Calculated properties

hexagonal FeGe (space group P6/mmm) (spins ferromagnetic) was studied in DFT (PBEsol), where its lattice constant a equals 4.913 Å, its lattice constant c equals 3.989 Å, its density equals 7.673 g/cm³ and its mean distance to the nearest neighbour equals 2.449 Å. In the lab, FeGe (P6/mmm) shows a = 5.002, c = 4.055 Å.

trigonal Sn$_{3}$Si$_{5}$ (space group P3m1) was studied in PET-OMAD-S (machine-learned potential), where its lowest optical phonon at the zone centre (negative if imaginary) equals 36.82 cm⁻¹.

Within DFT (PBE), wurtzite InSb (space group P63mc) (+1.2% biaxial strain in the (11-20) plane) is found to have a lowest optical phonon at the zone centre (negative if imaginary) of 31.22 cm⁻¹.

Within DFT (PBE), Cd5S3Te2 (space group R3m) is found to have a density of 5.077 g/cm³, a mean distance to the nearest neighbour of 2.621 Å, a lattice constant a of 4.379 Å, a lattice constant c of 53.96 Å and a mean distance from the Cd site to its 4 nearest neighbours of 2.693 Å.

rhombohedral NaBiTi$_{2}$O$_{6}$ (sodium bismuth titanate) (space group R3) (-0.8% [0001] uniaxial strain) was studied in r2SCAN meta-GGA, where its lowest optical phonon at the zone centre (negative if imaginary) equals 92.65 cm⁻¹, its mean electronic relative permittivity equals 5.974, its long-wavelength refractive index (mean over directions) equals 2.444 and its birefringence (extraordinary less ordinary index) equals -0.212. When Na0.5Bi0.5TiO3 (alloy, R3c) is measured, the refractive index is 2.346 (film, at 2066 nm, ellipsometry).

Within DFT (PBEsol), monoclinic NbSb$_{2}$ (niobium diantimonide) (space group C2/m) (ε$_{biax}$ = -0.8% in the (010) plane) is found to have a density of states within about 0.2 eV of the Fermi level of 0.154 states/eV per atom, an energy relative to the unstrained cell of 2.199 meV/atom and a mean in-plane stress, positive in tension of -1.894 GPa.

Within DFT (PBEsol), trigonal CaCdZnO$_{3}$ (space group P3m1) (ε$_{biax}$ = -3% in the (0001) plane) is found to have a strain normal to the (0001) plane of 3.181 %.

trigonal Zn$_{2}$SeTe (space group P3m1) was studied in PBE+D3, where its hole mass (harmonic mean over directions) equals 0.218 m_e, its shear modulus (Hill average) equals 20.67 GPa, its Young's modulus (Hill average) equals 54.52 GPa, its elastic constant C11 equals 78.29 GPa and its elastic constant C12 equals 39.03 GPa.

Within DFT (PBEsol), orthorhombic MoB$_{4}$ (molybdenum tetraboride) (space group Immm) is found to have a density of states within about 0.2 eV of the Fermi level of 0.080 states/eV per atom.

cubic GeSi$_{7}$ (space group P$\bar{4}$3m) (-2% [111] uniaxial strain) was studied in GFN1-xTB (tight binding), where its energy relative to the unstrained cell equals 3.822 meV/atom and its uniaxial stress, positive in tension equals -2.744 GPa.

Within DFT (PBEsol), rhombohedral CsO$_{3}$Br (space group R3m) (remark: without LO-TO splitting) is found to have a top optical phonon of 778 cm⁻¹.

tetragonal CaSnTi$_{2}$O$_{6}$ (space group P4/mmm) was studied in DFT (PBE) (remark: doubtful), where its mean electron mass equals 0.63 electron masses.

Within DFT-LDA, bcc molybdenum is found to have a density of 10.54 g/cm³, a mean distance to the nearest neighbour of 2.698 Å, a lattice constant a of 3.116 Å and a mean distance from the Mo site to its 8 nearest neighbours of 2.698 Å. In experiments on it, the density is 10220 kg/m³ (>99% pure) and a = 3.15 Å.

Within PET-OMAD-S (machine-learned potential), monoclinic Al$_{4}$PAs$_{2}$Sb (space group Pm) (ε$_{biax}$ = -2.25% in the (010) plane) (remark: without LO-TO splitting) is found to have a top optical phonon of 429 cm⁻¹.

orthorhombic potassium niobate was studied in DFT (PBEsol), where its lowest optical phonon at the zone centre (negative if imaginary) equals -52.25 cm⁻¹, its mean electronic relative permittivity equals 5.585 and its long-wavelength refractive index (mean over directions) equals 2.363. Experiment gives it an electronic permittivity of 4.69 and a refractive index of 2.33 (at 633 nm).

tetragonal IrCoNiAl$_{3}$ (space group P4mm) was studied in PET-OMat-S (machine-learned potential), where its lowest optical phonon at the zone centre (negative if imaginary) equals 114.5 cm⁻¹.

WTiO4 (space group P-421m) (+4.5% biaxial strain in the (001) plane, other dimensions held) was studied in DFT (PBEsol) (remark: doubtful: the average over energy may be far from the value at the Fermi level itself, and can even change the other way), where its density of states within about 0.4 eV of the Fermi level equals 0.491 states/eV per atom.

monoclinic TiMo$_{2}$VTe$_{8}$ (space group Pm) (ε$_{biax}$ = -2.4% in the (001) plane) was studied in PBE+D3(BJ), where its longest distance from Te to its first shell of neighbours equals 2.807 Å.

Within DFT (PBEsol), Sn2Ge2SSe3 (space group R-3m) (+2.4% biaxial strain in the (0001) plane) is found to have a calculated band gap of 0.00 eV.

Within HSE06 hybrid DFT, PbFCl-type samarium oxychloride (ε$_{biax}$ = -0.8% in the (110) plane) is found to have a net moment of 1.67 μB per atom.

trigonal PbCd$_{2}$S$_{2}$Se (space group P3m1) was studied in DFT (PBEsol) (remark: without LO-TO splitting), where its top optical phonon equals 258 cm⁻¹.

tetragonal Zr$_{3}$TiO$_{8}$ (space group I$\bar{4}$2m) was studied in TPSS (remark: doubtful: it includes the strain energy of another functional's geometry), where its energy of formation equals -3.38 eV per atom.

Within PBE+U, K2Na4Ni2O5 (space group P42/mnm) is found to have a lattice constant a of 6.328 Å and a lattice constant c of 10.52 Å.

rhombohedral In$_{2}$S$_{3}$ (indium sulfide) (space group R$\bar{3}$m) (lattice parameters set to Sb$_{2}$S$_{3}$ values) was studied in HSE06@PBE, where its calculated band gap equals 1.38 eV. In the lab, unstrained In2S3 (β, I41/amd) shows a band gap of 2.0 eV (direct).

HfTiO4 (space group I-4m2) was studied in WC, where its calculated band gap equals 2.25 eV. As measured, HfTiO4 (orthorhombic, Pbcn) has an optical gap of 3.42 eV (film, annealed, indirect allowed transition, XPS Hf:Ti 0.38:0.62, optical absorption).

Within r2SCAN meta-GGA, GaAl2BN4 (space group Pm) (at 3 GPa) is found to have a volume of 9.3 Å³ per atom.

A 2D sheet of VSn$_{3}$S$_{8}$ was studied in DFT (PBE), where its net moment equals 0.08 μB per atom.

tetragonal CoF$_{2}$ (cobalt(II) fluoride) (space group P4$_{2}$/mnm) (-3.6% biaxial strain parallel to (001), zero out-of-plane strain) was studied in PBEsol+U, where its net moment equals 0.00 μB per atom.

Within WC, monoclinic MnFe$_{2}$ (space group C2/m) (+2.4% [001] uniaxial strain) is found to have a net moment of 0.00 μB per atom.

RuCoAl2 (space group I4/mmm) (+2% uniaxial strain along [100]) was studied in PW91, where its energy relative to the unstrained cell equals 4.415 meV/atom and its uniaxial stress, positive in tension equals 5.551 GPa.

hexagonal VMoS$_{2}$Se$_{2}$ (space group P$\bar{6}$m2) was studied in PBE+D3(BJ), where its density of states within about 0.2 eV of the Fermi level equals 0.246 states/eV per atom, its spin polarisation near the Fermi level equals -6.26 % and its largest spin moment on one atom equals 0.778 μB.

monoclinic TiSi$_{3}$O$_{8}$ (space group C2/m) (lattice parameters set to GeSi$_{3}$O$_{8}$ values) was studied in r2SCAN meta-GGA, where its hole mass (harmonic mean over directions) equals 1.407 m_e.